Calculated properties

DFT-PBEsol run on BeHg3Zn2S6 (space group Cm) finished: shear modulus (Hill average) = 22.61 GPa, Young's modulus (Hill average) = 61.02 GPa, Poisson's ratio (Hill average) = 0.349
DFT-PBEsol run on Ba2SnPbO6 (space group Fm-3m) finished: shear modulus (Hill average) = 80.33 GPa, Young's modulus (Hill average) = 198.6 GPa
PET-OMat-S+D3(BJ) (machine-learned potential) run on Bi4SSe5 (space group C2/m) finished: shear modulus (Hill average) = 18.47 GPa, Young's modulus (Hill average) = 47.33 GPa
PET-MAD-S 1.6 (machine-learned potential) run on AlGa2As3 (space group I-4m2) finished: shear modulus (Hill average) = 40.15 GPa, Young's modulus (Hill average) = 100.0 GPa, Poisson's ratio (Hill average) = 0.245, longitudinal speed of sound in a polycrystal = 5.013 km/s, transverse speed of sound in a polycrystal = 2.912 km/s, elastic Debye temperature = 338.9 K
PET-MAD-S 1.6 (machine-learned potential) run on ZrTiN (space group Pmn21) finished: shear modulus (Hill average) = 109.8 GPa, Young's modulus (Hill average) = 274.1 GPa
DFT-PBE run on ScCdInO4 (space group R3m) finished: shear modulus (Hill average) = 36.22 GPa, Young's modulus (Hill average) = 99.59 GPa, elastic constant C11 = 194.3 GPa, elastic constant C12 = 124.3 GPa, elastic constant C13 = 84.75 GPa
EAM (force field) run on CoAg2Cu (space group Ama2) finished: shear modulus (Hill average) = 33.62 GPa, Young's modulus (Hill average) = 92.55 GPa
GFN1-xTB (tight binding) run on CuPt-ordered InAlP2 (space group R3m) finished: shear modulus (Hill average) = 28.28 GPa, Young's modulus (Hill average) = 74.45 GPa, elastic constant C11 = 109.2 GPa, elastic constant C12 = 50.98 GPa, elastic constant C13 = 42.10 GPa, elastic constant C33 = 119.1 GPa
MACE-MPA-0 (machine-learned potential) run on TaNb3As2P2 (space group Pmm2) finished: shear modulus (Hill average) = 106.2 GPa, Young's modulus (Hill average) = 270.8 GPa, Poisson's ratio (Hill average) = 0.275
SevenNet-l3i5 (machine-learned potential) run on Cd3HgTeS3 (space group Cm) finished: shear modulus (Hill average) = 13.42 GPa, Young's modulus (Hill average) = 36.77 GPa, highest zone-centre vibration of the computed cell = 257.6 cm⁻¹, energy of mixing from Cd3HgTe4 and Cd3HgS4 in the Cm structure = 30.80 meV/atom, Poisson's ratio (Hill average) = 0.370, longitudinal speed of sound in a polycrystal = 3.437 km/s
PET-MAD-S 1.6+D3(BJ) (machine-learned potential) run on Sc5AlN6 (space group C2/m) finished: shear modulus (Hill average) = 174.0 GPa, Young's modulus (Hill average) = 410.4 GPa
PET-OMat-S+D3(BJ) (machine-learned potential) run on In6Ga6S6TeSe5 (space group P31m) finished: shear modulus (Hill average) = 15.25 GPa, Young's modulus (Hill average) = 38.85 GPa, highest zone-centre vibration of the computed cell = 312.1 cm⁻¹, energy of mixing from InGaSSe and InGaSTe in the P-6m2 structure = 0.133 meV/atom
MACE-MPA-0 (machine-learned potential) run on L12 CuNi3 finished: shear modulus (Hill average) = 81.42 GPa, Young's modulus (Hill average) = 212.4 GPa, energy of mixing from Cu and Ni in the Fm-3m structure = 43.57 meV/atom, Poisson's ratio (Hill average) = 0.304, longitudinal speed of sound in a polycrystal = 5.705 km/s, transverse speed of sound in a polycrystal = 3.026 km/s
DFT (LDA) run on Sn2Ge3Si3 (space group Cm) finished: shear modulus (Hill average) = 41.66 GPa, Young's modulus (Hill average) = 103.8 GPa, Poisson's ratio (Hill average) = 0.246, Vickers hardness (empirical estimate) = 6.290 GPa
MACE-MPA-0 (machine-learned potential) run on SnGe2SiO8 (space group P-1) finished: shear modulus (Hill average) = 128.7 GPa, Young's modulus (Hill average) = 321.3 GPa
EAM (force field) run on Co2Cu (space group P2/m) finished: shear modulus (Hill average) = 62.06 GPa, Young's modulus (Hill average) = 165.0 GPa
DFT (r2SCAN) run on diamond-cubic Ge finished: shear modulus (Hill average) = 55.01 GPa, Young's modulus (Hill average) = 131.2 GPa, elastic constant C11 = 125.7 GPa, elastic constant C12 = 43.95 GPa, elastic constant C44 = 67.12 GPa, Poisson's ratio (Hill average) = 0.193 [measured: shear modulus = 52 GPa (diamond cubic, 300 K, square root of c44(c11-c12)/2 from single-crystal constants), Young's modulus = 138 GPa, C11 = 128.5 GPa, C12 = 48 GPa (cubic, single crystal, 298 K), C44 = 67.1 GPa (single crystal, 298 K), Poisson's ratio = 0.27 (diamond, 300 K)]
Stillinger-Weber (force field) run on CdHgSTe (space group P3m1) finished: shear modulus (Hill average) = 20.66 GPa, Young's modulus (Hill average) = 54.62 GPa, elastic constant C11 = 78.80 GPa, elastic constant C12 = 39.48 GPa, elastic constant C13 = 34.36 GPa, elastic constant C33 = 85.63 GPa
MACE-MPA-0+D3(BJ) (machine-learned potential) run on ZrTiO4 (space group Pmc21) finished: shear modulus (Hill average) = 22.84 GPa, Young's modulus (Hill average) = 58.27 GPa [measured: ZrTiO4 (alloy, Pbcn): Young's modulus = 161 GPa (impulse excitation on ceramics of several porosities)]
PET-OMat-S (machine-learned potential) run on NiPdMn2 (space group I4/mmm) (remark: not the ground state) finished: shear modulus (Hill average) = 44.47 GPa, Young's modulus (Hill average) = 120.2 GPa, highest zone-centre vibration of the computed cell = 227.7 cm⁻¹, Poisson's ratio (Hill average) = 0.351, longitudinal speed of sound in a polycrystal = 4.834 km/s, transverse speed of sound in a polycrystal = 2.314 km/s
PET-OMat-S (machine-learned potential) run on Ni2MnFe (space group P4/mmm) finished: shear modulus (Hill average) = 51.25 GPa, Young's modulus (Hill average) = 127.9 GPa, elastic constant C11 = 179.8 GPa, elastic constant C12 = -12.98 GPa, elastic constant C13 = 122.6 GPa, elastic constant C33 = 213.0 GPa
PET-MAD-S 1.6 (machine-learned potential) run on Y2Re4SiGeC2 (space group Amm2) finished: shear modulus (Hill average) = 73.68 GPa, Young's modulus (Hill average) = 195.5 GPa, highest zone-centre vibration of the computed cell = 777.0 cm⁻¹, Poisson's ratio (Hill average) = 0.327, longitudinal speed of sound in a polycrystal = 5.083 km/s, transverse speed of sound in a polycrystal = 2.580 km/s
PET-MAD-S 1.6 (machine-learned potential) run on Zn5Se2Te3 (space group R3m) finished: shear modulus (Hill average) = 26.72 GPa, Young's modulus (Hill average) = 68.34 GPa, elastic constant C11 = 91.47 GPa, elastic constant C12 = 33.18 GPa, elastic constant C13 = 28.24 GPa, elastic constant C33 = 100.9 GPa
MACE-MPA-0 (machine-learned potential) run on BaCdO2 (space group P4/mmm) finished: shear modulus (Hill average) = 34.68 GPa, Young's modulus (Hill average) = 90.33 GPa, energy of mixing from BaO and CdO in the Fm-3m structure = 173.7 meV/atom, Poisson's ratio (Hill average) = 0.302, longitudinal speed of sound in a polycrystal = 4.340 km/s, transverse speed of sound in a polycrystal = 2.310 km/s